Computed values

Formula	Symmetry	System	Method	Remark	Result	measured
TiMo3	Immm	-	PBEsol	without LO-TO splitting	highest optical phonon frequency at Γ 305 cm^-1	-
ZrTiNi6	Cmmm	-	HSE06	-	volume per atom 12.1 Å^3/atom	-
La2Cu2GeAl	P-6m2	-	PBEsol	-	formation energy per atom -0.45 eV per atom	-
SnPb3F4Br4	Cm	-0.8% uniaxial strain parallel to [010]	rVV10	-	distance from tin to the furthest atom in its first coordination sphere 2.329 Å; mean strain normal to the load axis 0.251 %	-
VTi2W3	P4/mmm	-	HSE06	-	volume per atom 15.3 Å^3/atom	-
ZnCdSb4	Pc	-	r2SCAN	-	electron effective mass m* 0.12 m₀	-
Au2GeSiS4	Fmm2	-	r2SCAN	-	formation energy per atom -0.22 eV per atom	-
CGe3Si8	P3m1	-	r2SCAN	-	N(E) within ~0.4 eV of EF 0.051 states/eV per atom	-
Ga6N2P3As	P3m1	-	PBEsol	without LO-TO splitting	highest optical phonon frequency at Γ 599 cm^-1	-
SnGe6C	R3m	-	GAM	-	N(E) within ~0.2 eV of EF 0.064 states/eV per atom	-
SiGe3S4Se4	Imm2	-	SCAN	doubtful	harmonic mean of the directional hole effective masses 1.014 m₀	-
Cd7Sn3	C2/m	-	PBEsol	-	N(E) within ~0.2 eV of EF 0.365 states/eV per atom	-
Al4AsSb3	Pmm2	-	HSE06	-	formation energy per atom -0.35 eV per atom	-
TlPF6	R-3m	(0001) biaxial strain, ε∥ = +1.6%, ε⊥ = 0	PET-OMat-S (machine-learned potential)	-	strain energy per atom 0.793 meV per atom; mean in-plane stress σ∥ (positive = tensile) 0.470 GPa	-
SrNiGaGe2	I4mm	-	BEEF-vdW	-	volume per atom 20.0 Å^3/atom	-
In4GaAs3Sb2	R3m	biaxially strained by +1.5% in the (11-20) plane	r2SCAN	-	calculated band gap Eg 0.00 eV	-
pyrite-type PbO2	Pa-3	+3% shear strain between [110] and [001]	PBEsol	-	min. optical phonon freq. at Γ (imag. as negative) -40.67 cm^-1	-
W2Mo2SiGe7	I4mm	-	PBEsol	-	volume per atom 14.7 Å^3/atom	-
LiYNiSi	F-43m	-	MACE-MPA-0 (machine-learned potential)	without LO-TO splitting	highest optical phonon frequency at Γ 443 cm^-1	-
vacancy-ordered double perovskite Cs2TeBr6	-	-	PBEsol	-	volume per atom 35.7 Å^3/atom	volume 35.85 Å³/atom (diffraction)
In2LuAlSe6	R3	-	HSE06	-	calculated band gap Eg 1.47 eV	-
Pt2ZnGa2	P-3m1	-	PBEsol	-	N(E) within ~0.2 eV of EF 0.289 states/eV per atom; isotropic shear modulus μ (Hill approximation) 49.23 GPa; modulus of elasticity (Hill average) 133.7 GPa; elastic constant C11 215.1 GPa; elastic constant C12 116.9 GPa; elastic constant C13 123.5 GPa	-
YAuZnAl2	I4mm	-	r2SCAN	without LO-TO splitting	highest optical phonon frequency at Γ 305 cm^-1	-
B2Al4AsSb5	P3m1	+6.75% shear strain between [0001] and [1-100]	vdW-DF3-opt1	without LO-TO splitting	highest optical phonon frequency at Γ 532 cm^-1	-
In2SbAlAs4	R3m	-	HSE06	-	N(E) within ~0.2 eV of EF 0.103 states/eV per atom	-
3R-MoSe2	-	-	GLLB-SC	-	calculated direct band gap 1.979 eV	MoSe2 (2H, P63/mmc): smallest direct gap 1.69 eV (single crystal, 77 K, A exciton series limit, E perpendicular to c, exciton absorption series)
TaTiFe4	F-43m	-	AM05	-	calculated band gap Eg 0.00 eV	-
NbPdCu4	F-43m	-	MS1	-	N(E) within ~0.2 eV of EF 0.618 states/eV per atom	-
hexagonal PtSn	-	biaxially strained by -0.75% in the (0001) plane	HSE06	-	N(E) within ~0.2 eV of EF 0.298 states/eV per atom; average vF 12.65 10⁵ m/s; strain energy per atom 2.188 meV per atom; mean in-plane stress σ∥ (positive = tensile) -2.097 GPa	-
Pt6MgAl	Fm-3m	-	EAM (force field)	-	volume per atom 15.3 Å^3/atom	-
Rb2TlKH4	Cmmm	-	PBEsol	without LO-TO splitting	highest optical phonon frequency at Γ 800 cm^-1	-
ZnReO3	R-3	-	GAM	-	harmonic mean of the directional hole effective masses 2.308 m₀	-